Simulation summary

hcp lutetium / HSEsol / Lu spin moment: 0.34 μ_B
C15 LuFe₂ (space group Fd3̄m) / optB86b-vdW / Lu spin moment: 0.23 μ_B / Fe spin moment: 1.71 μ_B; vs measured: ordered moment 1.67 μB (for Fe, polarized neutron scattering)